First-principles data

Measurements on Fe (Im-3m) find a mean surface energy of 2.475 J/m² (extrapolated to 0 K, from the liquid's surface tension).
Q: What does GGA-PBEsol give for a (0001)-oriented iron surface [R-3m, #166] (t_film = 13.5 Å)?
A: The surface energy is 3.1 J/m².

Task: estimate the HSE result for a (10-10)-oriented BaRuY3 surface [P63/mmc, #194] (t_film = 13.4 Å) (remark: doubtful: it includes the strain energy of another functional's geometry).
Answer: surface energy 0.5 J/m²

Task: estimate the GGA-PBEsol result for the (100) surface of Y8FeGa2 [C2/m] (8.5 Å film).
Answer: surface energy 1.2 J/m²

Task: estimate the vdW-DF3-opt1 result for a (101)-oriented Ir4PtV5 surface [P4/mmm, #123] (t_film = 10.7 Å) (remark: doubtful: it includes the strain energy of another functional's geometry).
Answer: surface energy 3.0 J/m²

Q: What does vdW-DF2 give for a (110)-oriented CoFe2Ni surface [Pmmm, #47] (t_film = 6.1 Å) (remark: doubtful: it includes the strain energy of another functional's geometry)?
A: The surface energy is 1.8 J/m².

Q: What does r²SCAN give for a (110)-oriented MgMoZr2 surface [P4/mmm, #123] (t_film = 4.8 Å)?
A: The surface energy is 1.6 J/m².

Task: estimate the HSE result for a (110)-oriented ordered Ta0.2Nb0.8Mo surface [P4/mmm, #123] (t_film = 6.8 Å) (remark: doubtful: it includes the strain energy of another functional's geometry).
Answer: surface energy 3.0 J/m²

Q: What does vdW-DF3-opt2 give for a (001)-oriented ordered Ga0.5Al0.5Cl2 surface [P21/c, #14] (t_film = 9.4 Å) (remark: doubtful: it includes the strain energy of another functional's geometry)?
A: The surface energy is 0.2 J/m².